DFT results

Within HSE06, MgRhZn [Imma, No. 74] (remark: without LO-TO splitting) is found to have an ω_max(Γ) of 321 cm⁻¹.
ordered Ga0.25Al0.75P0.25Sb0.75 [R3m, No. 160] was studied in PBEsol (remark: without LO-TO splitting), where its ω_max(Γ) equals 418 cm⁻¹.
CsAgTe [P-6m2] was studied in vdW-DF3-opt2 (remark: without LO-TO splitting), where its ω_max(Γ) equals 136 cm⁻¹.
BaSrCo3O5 [Amm2, No. 38] was studied in PBEsol (remark: without LO-TO splitting), where its ω_max(Γ) equals 713 cm⁻¹.
Experiment gives S (orthorhombic S8, Fddd) a highest zone-centre phonon of 470 cm⁻¹ (powder, Raman). Within r2SCAN+D3(BJ), S [Cmcm] (remark: without LO-TO splitting) is found to have an ω_max(Γ) of 747 cm⁻¹.
Within r²SCAN, beta-HfMo2O8 [C2/c] (remark: without LO-TO splitting) is found to have an ω_max(Γ) of 1026 cm⁻¹.
Within PET-OMat-S (machine-learned potential), ordered CdGe0.5Si0.5N2 [I-4, No. 82] (remark: without LO-TO splitting) is found to have an ω_max(Γ) of 807 cm⁻¹.
Mg5SSeTe3 [R3m] was studied in r²SCAN (remark: without LO-TO splitting), where its ω_max(Γ) equals 371 cm⁻¹.
Within r²SCAN, TiCrRu5Ir [Amm2, No. 38] (at 8 gigapascals) (remark: without LO-TO splitting) is found to have an ω_max(Γ) of 257 cm⁻¹.
Within PET-OMat-S (machine-learned potential), Ru3CdSiGe [I4/mmm] (remark: without LO-TO splitting) is found to have an ω_max(Γ) of 308 cm⁻¹.
Hf2BiN [P6_3/mmc, No. 194] was studied in optB88-vdW (remark: without LO-TO splitting), where its ω_max(Γ) equals 451 cm⁻¹.
BaNiAs2 [Cmcm] was studied in r²SCAN (remark: without LO-TO splitting), where its ω_max(Γ) equals 211 cm⁻¹.